* CaPt2AlSi (P4/nmm), neutral Pt vacancy (4-fold site), 30-atom cell: DFT (PBEsol) density of states N(E) averaged over approximately E_F ± 0.4 eV 0.498 states/eV per atom
* K3ScV2O8 (P-3m1), neutral O vacancy (Vac(O)) (2-fold site), 42-atom simulation cell: DFT (PBEsol) total magnetic moment per cell 2 μ_B, largest local magnetic moment (spin contribution) 0.972 μ_B
* Mg2CuAs2O8 (P-1): DFT (r2SCAN) (remark: doubtful: two programs disagree under PBEsol) average electron effective mass 6.92 m0
* TiSb (P213): hybrid DFT (HSE06) theoretical band gap 0.00 eV
* Ca4AuGa3 (Pmm2), neutral Ca vacancy (V(Ca)) (next to 4 Au and 3 Ga), relative to the pure elements, supercell of 32 atoms: hybrid DFT (HSE06) (remark: doubtful: it includes the strain energy of another functional's geometry) energy of formation 1.60 eV
* Pb4SnSe2Te3 (Fmm2), Bi at the Pb position (Bi(Pb)) (site 3 of 4), 1-in-12 replacement: DFT-LDA (remark: doubtful) ΔE_sub 0.99 eV
* Ag2ZnSiS4 (Pmn21), (010) surface, 13.8 Å film: hybrid DFT (HSE06) mean nearest-neighbour (NN) spacing 2.250 Å, distance between the top and bottom atomic planes of the slab 11.83 Å, separation of the closest pair of atoms 2.128 Å
* Pd4Zn2GaSn (P4/mmm): DFT (r2SCAN) density of states N(E) averaged over approximately E_F ± 0.4 eV 0.361 states/eV per atom
* Co3N (P6322): PBEsol+U density of states N(E) averaged over approximately E_F ± 0.4 eV 0.738 states/eV per atom, spin polarisation near the Fermi level -56.29 %, largest local magnetic moment (spin contribution) 1.391 μ_B
* CdSbO2Cl (P21/m), (010) facet, slab thickness = 12.0 Å: DFT-LDA E_vac − E_VBM 6.07 eV
* PtPd4 (I4/m), (110) facet, slab thickness = 4.3 Å: HSE12s theoretical band gap 0.00 eV
* Sc3C2 (R-3c), Ti substituting for Sc, 1 in 18: DFT (r2SCAN) density of states N(E) averaged over approximately E_F ± 0.4 eV 0.633 states/eV per atom
* BeO (P63/m), neutral Be vacancy (V(Be)), 36-atom simulation cell: revPBE0 theoretical widest band gap in the vicinity of the Fermi level 5.989 eV, theoretical energy separation between the highest filled and lowest empty states 0.000 eV, total magnetic moment per cell 2 μ_B, largest local magnetic moment (spin contribution) 0.604 μ_B [lab value: undoped BeO (P63mc): band gap 10.59 eV (ground-state structure, not zinc-blende)]
* Rh: BEEF-vdW density of states N(E) averaged over approximately E_F ± 0.4 eV 1.480 states/eV per atom
* TiV7 (R-3m), Mo at the Ti position (Mo(Ti)), 1-in-4 replacement: SOGGA density of states N(E) averaged over approximately E_F ± 0.4 eV 1.587 states/eV per atom
* AgBSe2, Ga at the B position (Ga(B)) in a sheet, 1-in-8 replacement: DFT (PBEsol) ΔE_sub -0.83 eV
* ZrNbCo4 (F-43m), neutral Nb vacancy (V(Nb)), relative to the pure elements, supercell of 24 atoms: PET-OMat-S (machine-learned potential) energy of formation 1.27 eV
* AgNCO (P21/m), Ge at the O position (Ge(O)), 1-in-8 replacement: DFT-LDA total magnetic moment per cell 1.999 μ_B
* rock-salt SnTe, I at the Te position (I(Te)), 1-in-16 replacement: DFT (PBEsol) (remark: doubtful) ΔE_sub 0.29 eV
* ScMnCo2C (P2/m), Rh at the Co position (Rh(Co)), 1-in-12 replacement: hybrid DFT (HSE06) density of states N(E) averaged over approximately E_F ± 0.4 eV 0.211 states/eV per atom, spin polarisation near the Fermi level 27.53 %, total magnetic moment per cell 34.02 μ_B, largest local magnetic moment (spin contribution) 3.116 μ_B
* ScIrO4 (P21/c), (001) facet, slab thickness = 7.0 Å: hybrid DFT (HSE06) E_vac − E_VBM 6.43 eV
* TaNi5 (C2/m): r2SCAN+rVV10 density of states N(E) averaged over approximately E_F ± 0.2 eV 0.773 states/eV per atom
* CaO (P63/mmc): r2SCAN-L theoretical band gap 3.29 eV [lab value: CaO (Fm-3m): band gap 7.0 eV]
* Co2PdNi (P-6m2): DFT (r2SCAN) density of states N(E) averaged over approximately E_F ± 0.4 eV 0.945 states/eV per atom, spin polarisation near the Fermi level -69.26 %, largest local magnetic moment (spin contribution) 2.080 μ_B
* ScGaN2 (Cm), (010) surface, 6.7 Å film: hybrid DFT (HSE06) electron affinity 2.11 eV
* K2NiPbN6O12 (Fm-3), P at the N position (P(N)), 1-in-12 replacement: hybrid DFT (HSE06) theoretical widest band gap in the vicinity of the Fermi level 3.357 eV, theoretical energy separation between the highest filled and lowest empty states 3.357 eV, total magnetic moment per cell 4 μ_B, largest local magnetic moment (spin contribution) 1.649 μ_B
* Ti5Rh3 (Im-3m), neutral Rh-on-Ti antisite (next to 8 Ti), 32-atom cell, Rh-rich: DFT (PBEsol) energy of formation -2.22 eV
* BaSc2As2 (I4/mmm), (101) facet, slab thickness = 8.3 Å: SCAN+rVV10 electron work function 3.18 eV
* elpasolite-type K2LiFeF6, neutral Fe vacancy (V(Fe)), 40-atom simulation cell: LDA+U theoretical widest band gap in the vicinity of the Fermi level 1.191 eV, theoretical energy separation between the highest filled and lowest empty states 0.232 eV
* Ti3MoRh2 (P-3m1), (10-10) facet, slab thickness = 3.8 Å: PET-OMat-S (machine-learned potential) surface energy γ 2.32 J/m^2
* VMo5Ge2 (P-4m2), neutral vanadium on the Mo site (next to 4 Ge, 8 Mo and 2 V), relative to the pure elements, supercell of 32 atoms: BEEF-vdW (remark: doubtful: it includes the strain energy of another functional's geometry) energy of formation -0.56 eV
* PdAuIn2 (P-3m1), (10-10) surface, 14.5 Å film: BEEF-vdW electron work function 4.13 eV